{"formula": "Na2MoO4", "sg": "Fd-3m", "case": "-1% uniaxial strain along [001]", "xc": "LAK", "remark": "doubtful", "electron effective mass m* [m_e]": 4.84}
{"formula": "Ge3SiO8", "sg": "P2/m", "case": "(100)-plane biaxial strain: +1%", "xc": "DFT (LDA)", "electron effective mass m* [m_e]": 0.29}
{"formula": "CsCuCl3 (caesium copper trichloride)", "sg": "C222_1", "xc": "SCAN", "electron effective mass m* [m_e]": 4.01}
{"formula": "La2Ag2Ge3O10", "sg": "I4/mmm", "xc": "DFT (LDA)", "electron effective mass m* [m_e]": 0.23}
{"formula": "baddeleyite-type titanium(IV) oxide", "sg": "P2_1/c", "case": "at 16 gigapascals", "xc": "DFT-PBEsol", "electron effective mass m* [m_e]": 1.40, "lab value": "TiO2 (anatase, I41/amd) at ambient pressure: electron mass 1 m_e (approximate)"}
{"formula": "InSi2SbO8", "sg": "I-4m2", "xc": "vdW-DF-C09", "electron effective mass m* [m_e]": 0.26}
{"formula": "CsFeS2", "sg": "Immm", "case": "+1% [010] uniaxial strain", "xc": "DFT-r2SCAN", "remark": "doubtful", "electron effective mass m* [m_e]": 4.66}
{"formula": "ScAlSi2O7", "sg": "C2", "xc": "DFT-PBEsol", "electron effective mass m* [m_e]": 1.50}
{"formula": "HfSiC2", "sg": "P6_3mc", "xc": "DFT-PBE", "electron effective mass m* [m_e]": 0.53}
{"formula": "Al4P3As", "sg": "R3m", "xc": "RPBE", "electron effective mass m* [m_e]": 0.33}
{"formula": "α-NaH2N", "case": "+3% [001] uniaxial strain", "xc": "DFT-PBEsol", "electron effective mass m* [m_e]": 0.43}
{"formula": "BaPbTi2O6", "sg": "P4/mmm", "case": "at the lattice parameters of SrPbTi2O6", "xc": "DFT-r2SCAN", "remark": "doubtful", "electron effective mass m* [m_e]": 0.67}
{"formula": "Zr3Si3N8", "sg": "P-6", "case": "at the lattice parameters of Ge3Si3N8", "xc": "DFT-PBEsol", "electron effective mass m* [m_e]": 0.46}
{"formula": "TiSiO4", "sg": "F-43m", "xc": "DFT-r2SCAN", "electron effective mass m* [m_e]": 3.94}
{"formula": "CsKAgScCl6", "sg": "P4/nmm", "xc": "DFT-PBE", "remark": "doubtful", "electron effective mass m* [m_e]": 2.80}
{"formula": "Cs2BiSbO4", "sg": "C2", "xc": "DFT-r2SCAN", "electron effective mass m* [m_e]": 0.91}
{"formula": "Ga2AlAs3", "sg": "P-4m2", "case": "+1.5% biaxial strain in the (110) plane", "xc": "PBE+D3(BJ)", "electron effective mass m* [m_e]": 0.05}
{"formula": "Ba3ZrTi2O9", "sg": "Pmm2", "case": "(001)-plane biaxial strain: +2.4%", "xc": "DFT-PBE", "electron effective mass m* [m_e]": 0.80}
{"formula": "SnSi4Ge5", "sg": "I-4", "case": "uniaxially strained by +1% along [001], zero transverse strain", "xc": "optB86b-vdW", "electron effective mass m* [m_e]": 0.27}
{"formula": "In2GaAlP4", "sg": "P-4m2", "case": "(001) in-plane biaxial strain of +1%, no out-of-plane cell relaxation", "xc": "DFT-r2SCAN", "electron effective mass m* [m_e]": 0.14}
{"formula": "orthorhombic silicon(IV) sulfide", "case": "at 4 gigapascals", "xc": "DFT (LDA)", "electron effective mass m* [m_e]": 0.60}
{"formula": "MgZn2O3", "sg": "Cmc2_1", "case": "uniaxially strained by -3% along [010], zero transverse strain", "xc": "DFT-PBEsol", "electron effective mass m* [m_e]": 0.23}
{"formula": "Ca2ZrTiO6", "sg": "I4/m", "xc": "PBE+U", "remark": "doubtful", "electron effective mass m* [m_e]": 1.09}
{"formula": "Cu2GaInO4", "sg": "P-3m1", "xc": "vdW-DF-cx", "electron effective mass m* [m_e]": 0.42}
{"formula": "SrTiO3", "sg": "P4mm", "xc": "DFT-r2SCAN", "electron effective mass m* [m_e]": 0.62, "lab value": "SrTiO3 (Pm-3m): electron mass 1.8 mₑ (roughly, a density-of-states mass, at light doping, below 9 K, from the electronic specific heat, on Nb-doped single crystals)"}
{"formula": "Mg2SiO4", "sg": "Fd-3m", "case": "-2.4% uniaxial strain along [110], other dimensions held", "xc": "DFT (LDA)", "electron effective mass m* [m_e]": 0.41}
{"formula": "GeSi5C5Sn", "sg": "R3", "case": "(0001)-plane biaxial strain: -2%", "xc": "MS2", "remark": "doubtful", "electron effective mass m* [m_e]": 0.40}
{"formula": "Mg2Ge2N3Cl3", "sg": "R3", "case": "(10-10)-plane biaxial strain: +3.6%", "xc": "DFT (LDA)", "electron effective mass m* [m_e]": 0.33}
{"formula": "hexagonal gallium monophosphide", "xc": "DFT (LDA)", "electron effective mass m* [m_e]": 0.17, "lab value": "GaP (F-43m): electron mass 0.25 m_e (n-type, cyclotron mass, B along [100], pulsed-field cyclotron resonance)"}
{"formula": "SnCl4 (tetrachlorostannane)", "sg": "P2/c", "case": "(001)-plane biaxial strain: +2.4%", "xc": "PBE+D3(BJ)", "electron effective mass m* [m_e]": 0.82}
{"formula": "Sr2HfSnO6", "sg": "I4/m", "xc": "DFT-PBEsol", "electron effective mass m* [m_e]": 0.38}
{"formula": "NbVO5", "sg": "Cm", "case": "(001)-plane biaxial strain: +3%", "xc": "rev-vdW-DF2", "remark": "doubtful", "electron effective mass m* [m_e]": 0.82}